Task: estimate the PBE result for KNaNb2O6 (R3m).
Answer: volume 13.1 Å³/atom

Task: estimate the PBEsol result for Zn2SSe (Cm).
Answer: volume 20.8 Å³/atom

Q: What does r2SCAN give for Al2TeS (Fmmm)?
A: The volume is 25.7 Å³/atom.

Q: What does PET-OMAD-S+D3(BJ) (machine-learned potential) give for InB7N8 (Amm2)?
A: The volume is 9.9 Å³/atom.

Task: estimate the PBE result for MgZn2-type Mo2Ni3Si.
Answer: volume 12.2 Å³/atom

Q: What does EAM (force field) give for CoPtNi6 (Fm-3m)?
A: The volume is 11.1 Å³/atom.

Q: What does PBE give for TaNbN2 (Pmm2) (-1.2% biaxial strain in the (100) plane)?
A: The volume is 10.7 Å³/atom.

Task: estimate the r2SCAN result for Al2BN3 (P6_3mc).
Answer: volume 9.0 Å³/atom

Q: What does revPBE give for alpha-quartz SiO2 (P3221) (-2% biaxial strain in the (0001) plane)?
A: The volume is 12.9 Å³/atom.
Experiment gives unstrained SiO2 (P3221) a volume of 12.56 Å³/atom (diffraction).

Task: estimate the PBEsol result for CuAu-type NiPt.
Answer: volume 12.8 Å³/atom

Task: estimate the PBEsol result for Cs2TiWI6 (P-3m1).
Answer: volume 35.8 Å³/atom

Q: What does PBE give for t-HfO2 (uniaxially strained by +1.5% along [100])?
A: The volume is 11.5 Å³/atom.
When unstrained HfO2 (P21/c) is measured, the volume is 11.53 Å³/atom (diffraction).

Task: estimate the PBEsol result for Sc2Nb2AuCu (Cm) (+1.5% biaxial strain in the (001) plane).
Answer: volume 17.9 Å³/atom

Q: What does GFN1-xTB (tight binding) give for In4PAs3 (Pmm2)?
A: The volume is 27.7 Å³/atom.

Task: estimate the PBEsol result for ilmenite-type ZnSnO3 (R-3) (+3% biaxial strain in the (0001) plane).
Answer: volume 11.8 Å³/atom

Q: What does r²SCAN+D3(BJ) give for RbMg2AsSe (I-4m2)?
A: The volume is 31.4 Å³/atom.

Q: What does PET-OMat-S+D3(BJ) (machine-learned potential) give for HfTiS4 (P-3m1) (biaxial ε_∥ = +1%, (0001) plane)?
A: The volume is 20.3 Å³/atom.

Q: What does PET-OMat-S (machine-learned potential) give for TiCoAl2 (Fm-3m)?
A: The volume is 13.9 Å³/atom.

Task: estimate the PET-MAD-S 1.6 (machine-learned potential) result for BiSbO4 (Cmmm).
Answer: volume 14.3 Å³/atom
Experimentally, BiSbO4 (C2/c) has a volume of 12.86 Å³/atom (293 K, diffraction).

Task: estimate the PBE result for Rh5CoAl6 (Cmmm).
Answer: volume 13.2 Å³/atom

Task: estimate the PBEsol result for Mn3PtN (R-3m) (+1% biaxial strain in the (10-10) plane).
Answer: volume 11.1 Å³/atom
Measurements on unstrained Mn3PtN (Pm-3m) find a volume of 12.53 Å³/atom (diffraction).

Q: What does PBE give for Ge3Sn3N8 (Pm) (uniaxially strained by -1% along [001])?
A: The volume is 14.8 Å³/atom.

Task: estimate the WC result for Pt2GaSb (Pmn21) (-1.2% biaxial strain in the (001) plane).
Answer: volume 17.9 Å³/atom

Task: estimate the PBEsol result for Al5PAs4 (R3m) (biaxial ε_∥ = -0.5%, (0001) plane).
Answer: volume 22.2 Å³/atom

Task: estimate the PBE result for MgCd2O3 (P3m1).
Answer: volume 15.3 Å³/atom

Task: estimate the GFN1-xTB (tight binding) result for Bi2Te2Se (R-3m) (biaxial ε_∥ = -4.5%, (0001) plane).
Answer: volume 27.6 Å³/atom

Q: What does LDA give for CsCl-type TmCd?
A: The volume is 24.1 Å³/atom.
Experiment gives TmCd (Pm-3m) a volume of 24.21 Å³/atom (diffraction).

Task: estimate the r2SCAN result for vacancy-ordered double perovskite Rb2SnBr6 (Fm-3m) (biaxial ε_∥ = +1.5%, (110) plane).
Answer: volume 35.2 Å³/atom

Q: What does MACE-MPA-0 (machine-learned potential) give for LaReSbBi (I4/mmm)?
A: The volume is 26.9 Å³/atom.

Q: What does PET-MAD-S 1.6 (machine-learned potential) give for TaTi4C5 (I4/mmm)?
A: The volume is 10.4 Å³/atom.

Q: What does BLYP give for B2 YZn?
A: The volume is 23.6 Å³/atom.
Experimentally, it has a volume of 22.56 Å³/atom (diffraction).

Task: estimate the PBE result for Bi2O2Se (I4/mmm).
Answer: volume 19.1 Å³/atom
In experiments on it, the volume is 18.49 Å³/atom (diffraction).